DFT results

DFT-PBEsol gives Li2PbF6 in P-31m a n∞ (orientational average) of 1.613 and an optical birefringence (extraordinary minus ordinary) of 0.007.
Experiment gives GaN (P63mc) a refractive index of 2.4 (wurtzite, at 555 nm, 300 K). DFT-PBEsol gives GaN (gallium nitride) a n∞ (orientational average) of 2.430 and an optical birefringence (extraordinary minus ordinary) of 0.036.
Measurements on Al2CO (hexagonal, P63mc) find a refractive index of 2.16 (at 589 nm, along c). DFT-PBEsol predicts that Al2CO (aluminum monoxycarbide) in I-42d has a n∞ (orientational average) of 2.391 and an optical birefringence (extraordinary minus ordinary) of -0.041.
DFT-PBEsol gives Li4ZnAs2 in R-3m a n∞ (orientational average) of 2.656.
DFT-PBEsol gives YGe2NbO8 in I-4m2 a n∞ (orientational average) of 2.199 and an optical birefringence (extraordinary minus ordinary) of 0.150.
DFT-PBEsol gives BaLaO2Cl in P4mm a n∞ (orientational average) of 1.862 and an optical birefringence (extraordinary minus ordinary) of -0.126.
DFT-PBEsol predicts that MgCdZnS3 in R3m has a n∞ (orientational average) of 2.328.
DFT-PBEsol predicts that Li4BaP2 in R-3m has a n∞ (orientational average) of 2.926.
DFT-PBEsol predicts that Ba2ScTaO6 in P4/mmm has a n∞ (orientational average) of 2.252 and an optical birefringence (extraordinary minus ordinary) of 0.022.
DFT-PBEsol predicts that AgAlGeSe4 in I-4 has a n∞ (orientational average) of 2.972.
DFT (r2SCAN) predicts that PbZnSeTe in Cc has a n∞ (orientational average) of 3.162.
DFT-PBEsol predicts that InAlO3 in R3m has a n∞ (orientational average) of 2.003 and an optical birefringence (extraordinary minus ordinary) of -0.066.
DFT-PBEsol predicts that CsLiTe in P4/nmm has a n∞ (orientational average) of 2.205 and an optical birefringence (extraordinary minus ordinary) of -0.112.
DFT-PBEsol predicts that Mg3ZnSi2O8 in P-3m1 has a n∞ (orientational average) of 1.772 and an optical birefringence (extraordinary minus ordinary) of -0.030.
DFT-PBEsol predicts that Li2SrTe2 in P-3m1 has a n∞ (orientational average) of 2.381 and an optical birefringence (extraordinary minus ordinary) of -0.001.
DFT-PBEsol gives Sc4InAl2N7 in R3m a n∞ (orientational average) of 2.962.
DFT-PBEsol predicts that Mg2SiTe4 in I-42m has a n∞ (orientational average) of 2.604.
DFT-PBEsol predicts that NaHf2N3 in P-3m1 has a n∞ (orientational average) of 2.745 and an optical birefringence (extraordinary minus ordinary) of -0.769.
DFT-PBEsol gives Mg4SSe2Te in P-4m2 a n∞ (orientational average) of 2.213 and an optical birefringence (extraordinary minus ordinary) of 0.002.
Experiment gives MgMoO4 (C2/m) a refractive index of 1.82 (powder, at 589 nm, least principal value, grain immersion in white light). DFT-PBEsol predicts that MgMoO4 (magnesium molybdate) in Cmcm has a n∞ (orientational average) of 1.843.
DFT-PBEsol predicts that InGaAl2O6 in R-3 has a n∞ (orientational average) of 1.941 and an optical birefringence (extraordinary minus ordinary) of -0.048.
DFT-PBEsol predicts that Lu2CN2O2 in P6_3/mmc has a n∞ (orientational average) of 2.061 and an optical birefringence (extraordinary minus ordinary) of 0.336.
DFT-PBEsol gives RbYSeTe in R3m a n∞ (orientational average) of 2.528 and an optical birefringence (extraordinary minus ordinary) of -0.417.
DFT-PBEsol predicts that Lu3ScSe3O4 in Amm2 (on the lattice of Lu3ScS3O4) (remark: doubtful) has a n∞ (orientational average) of 3.857.